Computed values

r2SCAN predicts that scheelite-type AgTcO4 in I41/a has an average volume per atom of 13.5 A^3/atom. In the lab, AgTcO4 (I41/a) shows a volume of 13.84 Å³/atom (100 K, diffraction).

rev-vdW-DF2 predicts that a two-dimensional (2D) nanosheet of 1T-PtSe$_2$ (2 layers) has a cleavage energy E$_{cl}$ of 0.46 J/m2.